DFT results

When tetragonal MgNaAs (P4/nmm) is calculated with HSE06 hybrid DFT, the cell volume per atom is 23 A^3/atom. Experimentally, it has a volume of 23.26 Å³/atom (diffraction). We ran GGA-PBEsol on Ti2Se (P63/mmc) and found that its cell volume per atom is 17 A^3/atom. Measurements on Ti2Se (Pnnm) find a volume of 16.46 Å³/atom (diffraction). When cubic GaCuY2 (Fm-3m) is calculated with r2SCAN meta-GGA, the cell volume per atom is 22 A^3/atom. We ran HSE06 hybrid DFT on tetragonal Sn3La6O2 (I4/mmm) and found that its cell volume per atom is 29 A^3/atom. We ran rVV10 on In2S2Se (R-3m) and found that its cell volume per atom is 24 A^3/atom. When rhombohedral In4BP4Sb (R3m) (at 3 GPa) is calculated with r2SCAN+SOC, the cell volume per atom is 24 A^3/atom. We ran r2SCAN+D3(BJ) on trigonal SnGaSe3 (P-31m) and found that its cell volume per atom is 26 A^3/atom. We ran GGA-PBEsol on tetragonal SnCaS2 (P4/nmm) (started as Pmn21) and found that its cell volume per atom is 23 A^3/atom.